Compound, Symmetry, System, Method, Remark, Result, experimental value
BMnV, "Fmmm, #69", -, DFT (PBE), doubtful: it includes the strain energy of another functional's geometry, heat of formation -0.46 eV atom⁻¹, -
YScN2, P4/mmm, +0.8% uniaxial strain along [110], PBE0, -, calculated minimum direct energy gap 1.699 eV, -
Cd4SSe5Zn2, "P3m1, #156", -0.5% (0001) biaxial strain, r2SCAN meta-GGA, -, relative change in the (0001) interplanar spacing 0.390 %, -
gold, -, -, CHGNet 0.3.0 (machine-learned potential), -, isotropic aggregate V_P 2.555 km s⁻¹; isotropic aggregate V_S 0.655 km s⁻¹; elastic Debye temperature θ_D 84.66 K, "longitudinal speed of sound = 3.24 km/s (approximate), transverse speed of sound = 1.2 km/s (approximate), Debye temperature = 165 K (fcc, 0 K, calorimetric)"
IrPtSi4Ti2, "Pm, #6", -, PET-MAD-S 1.6 (machine-learned potential), -, volume 14.5 Å³ per atom, -
La2Mn2O3Se2, "I4/mmm, #139", -1% uniaxial deformation along [100], DFT-LDA, -, largest single-site spin moment (m_max) 4.473 μ_B, "unstrained La2Mn2O3Se2 (I4/mmm): ordered moment = 4.147 μB (for Mn, 6 K, neutron powder diffraction)"
Ge2NaO6Y, "P4/mmm, #123", -, SevenNet-l3i5 (machine-learned potential), -, elastic modulus C44 107.4 GPa; Hill-averaged Poisson ratio 0.258; isotropic aggregate V_P 7.548 km s⁻¹; isotropic aggregate V_S 4.310 km s⁻¹; elastic Debye temperature θ_D 646.0 K, -
rock-salt tantalum(IV) carbide, "Fm-3m, #225", -, DFT (PBE), -, bulk modulus K 328 GPa, bulk modulus = 344 GPa (room-temperature experiment of Brown et al. 1966)
Zr3Ge3N8, Imm2, +1% uniaxial strain along [001], DFT (PBE), -, "strain-induced change in total energy 0.550 meV/atom; σ (uniaxial, tension positive) 1.546 GPa", -
Se3TeW2, -, "two-dimensional (2D) nanosheet, in-plane ε_xx = ε_yy = +1%", DFT (PBE), doubtful, ionization energy 5.22 eV, -
SSeV, "P-6m2, #187", -, PBE+D3(BJ), -, volume 17.9 Å³ per atom, -
PdSr, "Cmcm, #63", -, r2SCAN meta-GGA, -, theoretical density 5.911 g/cc; average nearest-neighbor distance ⟨d_NN⟩ 2.981 Å; lattice parameter along the a axis 4.248 Å; lattice parameter b 11.34 Å; c 4.527 Å; average of the 9 shortest interatomic distances from the Pd site 3.113 Å, "a = 4.19, b = 11.31, c = 4.52 Å (on the paper's own axes)"
MoSe3TeW, "P3m1, #156", -1.5% uniaxial deformation along [11-20], DFT (PBEsol), -, calculated energy band gap 0.73 eV, -
Mg2O8SiSn2, "C2/m, #12", -, rigid-ion Morse (force field), without LO-TO splitting, ω_max(Γ) 838 1/cm, -
HfO8Zr3, "P-42m, #111", -, DFT (PBEsol), without LO-TO splitting, ω_max(Γ) 707 1/cm, -
AlMoC, P31m, -, PET-MAD-S 1.6 (machine-learned potential), -, volume 12.0 Å³ per atom, -
triniobium germanide, "Pm-3m, #221", -, r2SCAN meta-GGA, doubtful, average band velocity magnitude at E_F 3.320 10⁵ m/s, -
Li2TaNbO6, R3, +2% biaxial strain in the (0001) plane, PET-MAD-S 1.6 (machine-learned potential), -, strain-induced change in total energy 8.844 meV/atom; half-trace of the in-plane stress tensor (compression negative) 6.265 GPa, -
CsCl-type AgLa, -, +1% (001) biaxial strain, r2SCAN meta-GGA, -, DOS near E_F (about ±0.2 eV) 0.887 states/eV per atom; average band velocity magnitude at E_F 5.195 10⁵ m/s, -
MgSe2Zn, "P3m1, #156", +2.25% uniaxial deformation along [0001], PBEsol+D3, -, volume 24.4 Å³ per atom, -
SSeW, -, two-dimensional (2D) nanosheet, revPBE, doubtful, ionization energy 4.97 eV, -
CNbTa, "R3m, #160", -, DFT (PBEsol), -, theoretical density 11.47 g/cc; average nearest-neighbor distance ⟨d_NN⟩ 2.166 Å; lattice parameter along the a axis 3.109 Å; c 14.83 Å; average of the 3 shortest interatomic distances from the Nb site 2.166 Å, -
Cl3P3Sb2V2, "Pmm2, #25", at p = 2 GPa, DFT (PBEsol), -, volume 20.5 Å³ per atom, -
cadmium metastannate, "Cm, #8", -1% (100) biaxial strain, DFT (PBE), -, strain-induced change in total energy 2.793 meV/atom; half-trace of the in-plane stress tensor (compression negative) -3.204 GPa, -
N2TiW, "P4/mmm, #123", -, LAK, doubtful: it includes the strain energy of another functional's geometry, heat of formation -0.74 eV atom⁻¹, -
AsClMg2, "P3m1, #156", "(0001) plane strained biaxially by +2.4%, remaining dimensions unchanged", MACE-MPA-0+D3(BJ) (machine-learned potential), without LO-TO splitting, ω_max(Γ) 309 1/cm, -
CdZnSeTe, Pmm2, -, DFT (PBE), -, calculated energy band gap 0.46 eV, -
GaInNi4Sn2, "Pmmm, #47", -, r2SCAN meta-GGA, -, DOS near E_F (about ±0.2 eV) 0.298 states/eV per atom, -
Cs2HgTe2, "Pbam, #55", -, r2SCAN meta-GGA, -, electron effective mass m* 0.43 m_e, -
Mg2CdZn3O6, Cm, -2.25% uniaxial strain along [001], DFT (PBEsol), -, volume 12.4 Å³ per atom, -
AlGaN3Sc, "P3m1, #156", sheared by +3.6% between the [1-100] and [11-20] axes, DFT-LDA, -, electron effective mass m* 0.44 m_e, -
GeHfO8Si2, "Pm, #6", +1.5% (010) biaxial strain, optB86b-vdW, -, calculated energy band gap 1.91 eV, -